Calculated properties

HSE06+D3(BJ) predicts that Be₂BiI (11-20) (P3m1) (slab thickness = 8.2 Å) (remark: doubtful: the cells may differ in a second way, such as a distortion that only some of them made, so their differences needn't come from the stated change) has an ionization energy of 4.5 eV. HSE06@PBE gives 2H-Si₀.₅Ge₀.₅ (10-10) (H-terminated 13.5 Å slab) an ionization energy of 4.6 eV. HSE06@PBE gives the (10-10) surface of Al5GaAs6 (P31m) (12.1 Å film) an ionization energy of 5.7 eV. GGA-PBE predicts that a sheet of HfSSe (P2/m) (3 layers) has an ionization energy of 5.7 eV. r2SCAN+rVV10 predicts that a sheet of Sb4SSe2Te3 (Cm) (2 layers) (remark: doubtful) has an ionization energy of 4.5 eV. revPBE+D3 predicts that a 2D form of AsHg₃ISe₄ (P6₃mc) (1-layer) (remark: doubtful) has an ionization energy of 5.5 eV. Experimentally, AlN (P63mc) has an ionisation energy of 9.5 eV (air-exposed epitaxial film, unchanged after sputter and anneal, synchrotron ARUPS). rSCAN predicts that rocksalt AlN (001) (slab thickness = 4.0 Å) has an ionization energy of 5.2 eV. r²SCAN gives Bi₂CaMg₂ (0001) (P-3m1) (slab thickness = 22.8 Å) an ionization energy of 3.9 eV. r2SCAN+rVV10 predicts that the (100) surface of ZrO2 (P42/nmc) (3.6 Å film) has an ionization energy of 6.4 eV. As measured, SeZn (F-43m) has an ionisation energy of 6.82 eV (vacuum-cleaved surface). DFT-LDA gives wurtzite SeZn (10-10) (slab thickness = 6.9 Å) an ionization energy of 5.9 eV. GGA-PBEsol predicts that HfS₄Sn (110) (Imma) (slab thickness = 5.1 Å) has an ionization energy of 6.0 eV. Measurements on the (110) surface of GaP (F-43m) find an ionisation energy of 5.95 eV ((110) face). DFT-LDA gives 3C-GaP (110) (slab thickness = 7.7 Å) an ionization energy of 5.5 eV. Experimentally, MgO (Fm-3m) has an ionisation energy of 6.7 eV (MIES). GGA-PBEsol gives the (110) surface of MgO (Fm-3m) (11.9 Å film) an ionization energy of 4.7 eV. GGA-PBEsol predicts that ClOPSb₂ (100) (P4/nmm) (slab thickness = 7.8 Å) has an ionization energy of 4.8 eV. TPSS predicts that GeO₄Ti (001) (P2₁/c) (slab thickness = 4.9 Å) has an ionization energy of 7.1 eV. HSE06@PBE predicts that B₂MgO₆Sr₂ (100) (C2/m) (slab thickness = 4.0 Å) has an ionization energy of 5.4 eV. GGA-PBEsol predicts that the (110) surface of Ga3P2As (Cmc21) (7.6 Å film) has an ionization energy of 5.4 eV. HSE06@PBE predicts that HfO₂ (100) (P4₂/nmc) (slab thickness = 8.9 Å) has an ionization energy of 6.2 eV. PBEsol+D3 gives the (111) surface of C (Fd-3m) (4.1 Å film, hydrogen-capped) an ionization energy of 4.0 eV. rSCAN gives a sheet of BN (Fmm2) (3 layers) an ionization energy of 6.0 eV. GGA-PBEsol predicts that ordered Mg₀.₅Cd₀.₅S (11-20) (P3m1) (slab thickness = 8.1 Å) has an ionization energy of 6.3 eV. As measured, O2Si (amorphous) has an ionisation energy of 9.4 eV. HSE gives cristobalite O₂Si (100) (P4₁2₁2) (slab thickness = 7.6 Å) an ionization energy of 9.4 eV. In the lab, CaO3Sn (Pnma) shows an ionisation energy of 8.305 eV (film, 12 nm, in situ UPS). DFT-LDA gives orthorhombic CaO₃Sn (001) (slab thickness = 5.6 Å) an ionization energy of 5.4 eV. Experiment gives OSn (P4/nmm) an ionisation energy of 4.65 eV (film, p-type, measured in air, photoelectron spectroscopy in air). PBE+D3(BJ) predicts that a 2D form of romarchite (OSn) (thickness of 5 layers) has an ionization energy of 4.2 eV. r²SCAN gives ordered HgS₀.₆Te₀.₄ (11-20) (R3m) (slab thickness = 8.8 Å) an ionization energy of 5.5 eV. HSE06@PBE gives a 2D form of S₂Se₄Sn₃ (R3) (1-layer) (remark: doubtful) an ionization energy of 6.7 eV. GGA-PBE gives Ti on the Cr site in a sheet of Cl₃Cr (on 1 of 8 sublattice sites) an ionization energy of 5.4 eV. Experiment gives GaAs (phase not stated) an ionisation energy of 5.47 eV (photothreshold). GGA-PBE predicts that the (10-10) surface of wurtzite GaAs (P63mc) (6.9 Å film) has an ionization energy of 4.9 eV. TPSS predicts that the (10-10) surface of Pb3S2Se (P-3m1) (3.7 Å film) has an ionization energy of 4.3 eV. Measurements on GaSe (P-6m2) find an ionisation energy of 5.4 eV (ultraviolet photoemission in ultrahigh vacuum). r2SCAN+D3(BJ) predicts that a 2D form of γ-GaSe (thickness of 2 layers) has an ionization energy of 5.7 eV. GGA-PBE predicts that ordered Sn₀.₅Si₀.₅O₂ (100) (Pmn2₁) (slab thickness = 7.5 Å) (remark: doubtful: the cell's symmetry or starting geometry may have kept it from a lower structure) has an ionization energy of 6.5 eV. GGA-PBEsol predicts that O₄TaY (100) (I-4m2) (slab thickness = 8.0 Å) has an ionization energy of 6.6 eV.